Computed values

When rutile tin dioxide (-0.5% [001] uniaxial strain) is calculated with rigid-ion Morse (force field), the strain energy is 0.326 meV/atom and the applied uniaxial stress (σ > 0 for tension) is -1.759 GPa.
We ran PBEsol on tetragonal Al2Ti (I4/mmm) and found that its bulk resistivity × MFP, basal plane is 12.27 10⁻¹⁶ Ω m² and its ρλ product along [001] is 13.79 10⁻¹⁶ Ω m².
When rock-salt SnTe (Fm-3m) is calculated with PET-OMAD-S (machine-learned potential), the volume is 31 Å3/atom. In the lab, it shows a volume of 31.11 Å³/atom (diffraction).
When cubic diamond (carbon) (at 4 gigapascals) is calculated with GW (G₀W₀@PBE), the computed E_g (direct) is 7.404 eV. Experimentally, C (diamond, Fd-3m) at ambient pressure has a smallest direct gap of 7.3 eV (298 K).
We ran PET-OMAD-S (machine-learned potential) on trigonal As2O6Sr (P-31m) and found that its volume is 13 Å3/atom.
We ran GW (G₀W₀@PBEsol) on GaAlN2 (R3m) (at 3 GPa) and found that its computed energy band gap is 4.2 eV.
We ran PBE on NaIn (Fd-3m) (+2.4% biaxial strain in the (001) plane, other dimensions held) and found that its electronic density of states near the Fermi level (within about 0.2 eV) is 0.279 states/eV per atom, its ⟨v_F⟩ is 7.103 10⁵ m/s, its strain energy is 3.078 meV/atom and its mean in-plane stress (negative in compression) is 1.029 GPa.
We ran PBEsol on indium phosphide and found that its c44 is 43.26 GPa, its ν_H is 0.292, its empirically estimated Vickers hardness is 4.874 GPa, its aggregate compressional wave velocity V_P is 4.797 km s⁻¹, its S-wave velocity of the polycrystalline material is 2.599 km s⁻¹ and its Debye temperature (elastic) is 294.0 K. Experiment gives it a C44 of 45.6 GPa (zincblende, 300 K), a Poisson's ratio of 0.369 (zincblende, single crystal, 300 K, stress and transverse strain within {111} plane, from measured elastic constants, ultrasonic wave velocities), a Knoop hardness of 535 kgf/mm² (zincblende, 300 K), a longitudinal speed of sound of 5.13 km/s (zincblende, 300 K), a transverse speed of sound of 3.103 km/s (zincblende, 300 K, one of two shear modes) and a Debye temperature of 321 K (zincblende, 0 K).
We ran r2SCAN on cubic IK3O (Pm-3m) (at 2 gigapascals) and found that its electron effective mass is 0.35 m₀.
When cubic GePtZr (F-43m) is calculated with GLLB-SC, the directional harmonic mean hole mass ⟨1/m_h*⟩⁻¹ is 0.369 m₀.
We ran PBEsol on Zn2STe (P-4m2) (+3.6% biaxial strain in the (001) plane) and found that its directional harmonic mean hole mass ⟨1/m_h*⟩⁻¹ is 0.245 m₀, its modulus of rigidity (Hill average) is 26.69 GPa, its Hill-averaged Young's modulus is 68.78 GPa, its c11 is 96.52 GPa and its c12 is 26.63 GPa.
When trigonal ordered Sn0.25Si0.75 (P3m1) (+2% equibiaxial strain in (0001)) is calculated with r2SCAN (remark: doubtful: the gap is so narrow that the bands may be crossed or inverted), the computed E_g (direct) is 0.138 eV.
We ran PBEsol on tetragonal AlCuRu2 (I-4m2) and found that its crystallographic density D_x is 9.347 g/cm^3, its mean nearest-neighbour (NN) spacing is 2.622 Å, its cell length a is 3.784 Å, its cell length c is 7.264 Å and its avg. NN distance at the Ru site (12 neighbors) is 2.640 Å.
We ran Stillinger-Weber (force field) on rhombohedral ordered Hg0.5Zn0.5S0.5Se0.5 (R3m) and found that its volume is 24 Å3/atom.
When trigonal C2NbSi (P3m1) is calculated with MACE-MPA-0 (machine-learned potential), the heat of formation is 0.1 eV per atom.
We ran PBEsol on half-Heusler MgNiSb and found that its cell length a is 6.012 Å, its crystallographic density D_x is 6.258 g/cm^3 and its mean nearest-neighbour (NN) spacing is 2.603 Å. Experimentally, it has a = 6.048 Å (cubic fluorite-like).
When tetragonal CdF4Pb (P4/mmm) is calculated with PBE (remark: doubtful: the cell and its end members may not have kept one structure), the PbF2–CdF2 mixing energy (Fm-3m endmembers as reference) is 15.94 meV/atom.
We ran r2SCAN on rock salt magnesium sulfide (+1.5% [110] uniaxial strain) and found that its strain energy is 1.689 meV/atom and its applied uniaxial stress (σ > 0 for tension) is 2.041 GPa.
When hexagonal AuGeLa (P63mc) (-0.8% [0001] uniaxial strain) is calculated with r2SCAN, the average transverse strain is 0.202 %.
We ran PBEsol on antifluorite lithium selenide (uniaxial ε_[001] = +1.6%, ε_⊥ = 0) and found that its electron effective mass is 0.37 m₀.
We ran MS2 on cubic Al6La (Pm-3m) and found that its frequency of the lowest Γ-point optical mode (negative values denote imaginary frequencies) is -74.51 cm-1.
When Ti (P6/mmm) (at 12 GPa) is calculated with MEAM (force field), the volume is 16 Å3/atom. In the lab, Ti (P63/mmc) at ambient pressure shows a volume of 17.66 Å³/atom (diffraction).
We ran r2SCAN on tetragonal ordered Hf0.25Ti0.75C (P4/mmm) and found that its volume is 11 Å3/atom.
We ran LDA on Heusler Ni2SnTi and found that its electronic density of states near the Fermi level (within about 0.2 eV) is 0.624 states/eV per atom and its ⟨v_F⟩ is 3.210 10⁵ m/s.